{"compound": "wurtzite BeO", "space_group": "P63mc", "method": "PET-MAD-S 1.6 (machine-learned potential)", "mean phonon thermal conductivity κph at a temperature of 300 K [W m⁻¹ K⁻¹]": 330.1, "phonon thermal conductivity perpendicular to the c-axis at room temperature [W m⁻¹ K⁻¹]": 337.7, "lattice thermal conductivity in the c direction at room temperature [W m⁻¹ K⁻¹]": 314.9, "lattice thermal conductivity (κxx + κyy + κzz)/3 at room temperature with one isotope per element [W m⁻¹ K⁻¹]": 337.0, "experiment": "thermal conductivity 250 W/(m K) (substrate), thermal conductivity 370 W/(m K) (bromellite, in the basal plane), thermal conductivity 270 W/(m K) (ceramic, 298 to 573 K)"}
{"compound": "NbV₃N₄", "space_group": "P4/mmm", "method": "r2SCAN+D3(BJ)-ATM", "ΔHf [eV atom⁻¹]": -1.15}
{"compound": "zinc-blende InSb", "method": "GGA-PBE", "volume [Å³/atom]": 36.4, "experiment": "volume 33.98 Å³/atom (diffraction)"}
{"compound": "ZnTe", "space_group": "F4̄3m", "method": "AM05", "remark": "doubtful: it includes the strain energy of another functional's geometry", "total energy per atom referenced to the wurtzite (B4) structure [meV atom⁻¹]": -5.78}
{"compound": "zinc-blende BP", "method": "PET-OMAD-S (machine-learned potential)", "remark": "without LO-TO splitting", "highest optical phonon frequency at Γ [cm⁻¹]": 792, "experiment": "highest zone-centre phonon 794 cm⁻¹ (zinc blende, 300 K, Raman scattering)"}
{"compound": "SnSi3", "space_group": "P3m1", "system": "+2% biaxial strain in the (0001) plane, other dimensions held", "method": "GFN1-xTB (tight binding)", "strain energy Es [meV atom⁻¹]": 9.212, "avg. in-plane stress (+ = tension) [GPa]": 2.917}
{"compound": "β-Lu₂Si₂O₇", "method": "GGA-PBEsol", "remark": "without LO-TO splitting", "highest optical phonon frequency at Γ [cm⁻¹]": 1088}
{"compound": "ordered Sc₀.₅In₀.₂₅Al₀.₂₅N", "space_group": "R3̄m", "method": "GGA-PBEsol", "ΔHf [eV atom⁻¹]": -1.26}